Computed values

formula; space group; system; method; remark; result; measured
TaVO5; Pmc21; on the lattice of TaNbO5; DFT (r2SCAN); -; "average nearest-neighbor distance 1.789 Å; avg. NN distance at the V site (5 neighbors) 1.820 Å"; -
CoNi3Cu8; Pm-3m; -1.2% biaxial strain in the (110) plane; DFT (PBE); -; net spin moment 0.14 Bohr magnetons per atom; -
SnSSe; P3m1; -; r2SCAN+D3(BJ); -; average volume per atom 24.6 Å³ per atom; -
FeAg3; Pm-3m; -; DFT (PBE); not the ground state; average volume per atom 16.8 Å³ per atom; -
FeIn2S4; Fd-3m; +3.6% uniaxial strain along [001]; DFT (PBEsol); -; average volume per atom 20.9 Å³ per atom; -
alpha-tin monoxide; -; (001) plane strained biaxially by +0.5%; PBE+D3(BJ); -; strain component in the direction normal to (001) -0.341 %; -
HZO; Pc; -; PET-OMat-S (machine-learned potential); -; average volume per atom 11.4 Å³ per atom; -
Gd2Au2GaP; P-6m2; at 8 gigapascals; DFT (r2SCAN); -; net spin moment 2.41 Bohr magnetons per atom; -
NaLiPd6; C2/m; -; PET-OMat-S (machine-learned potential); -; "VRH shear modulus G 36.72 GPa; Hill-averaged Young's modulus 98.98 GPa; ν_VRH 0.348; polycrystalline longitudinal sound velocity 4.185 km s⁻¹; speed of sound (shear waves, polycrystal) 2.022 km s⁻¹; θD^el 271.7 K"; -
LiMnSeTe; Cm; +3% uniaxial strain along [100]; DFT (PBEsol); -; "d_max from Se to its first coordination shell 2.525 Å; mean transverse strain ε_trans -1.095 %"; -
IrPdSi2; P2_1/m; -; SevenNet-l3i5 (machine-learned potential); -; formation energy from the elements -0.63 eV/atom; -
Ta3Nb3Pb2; R32; -; DFT (PBEsol); doubtful: it includes the strain energy of another functional's geometry; formation energy from the elements 0.20 eV/atom; -
Hf3Nb5N8; Pmm2; -; r2SCAN+SOC; -; calculated band-gap energy 0.00 eV; -
Sn4GeS3Te2; Cm; ε_[010] = +1.5%, uniaxial; DFT (PBEsol); -; calculated band-gap energy 0.00 eV; -
spinel LiTi2O4; Fd-3m; (001) plane strained biaxially by +3%; PET-MAD-S 1.6 (machine-learned potential); -; average volume per atom 10.8 Å³ per atom; unstrained LiTi2O4 (Fd-3m): volume = 10.55 Å³/atom (diffraction)
K2TiMoO6; P4/mmm; at 5 gigapascals; DFT (r2SCAN); -; ΔV/V0 -2.651 %; -